DFT results

compound	space group	system	theory	remark	highest phonon wavenumber at q = 0 (without LO–TO splitting) [cm-1]	expt.
Cd1 Mg3 O6 Zn2	P3m1	-	r²SCAN	without LO-TO splitting	650	-
Ag2 Ge1 Se1 Te3 Zn1	Cm	using the Ag2CdGeSeTe3 cell parameters	PBEsol	without LO-TO splitting	214	-
zirconium titanate	C2	+3% (001) biaxial strain	PBEsol	without LO-TO splitting	625	unstrained ZrTiO4 (zirconium titanate, Zr/Ti disordered, Pbcn): highest zone-centre phonon 790 cm⁻¹ (powder, Raman spectroscopy)
Ca1 Ge1 Ir2 Si1	I4mm	+2% (100) biaxial strain	HSE06	without LO-TO splitting	389	-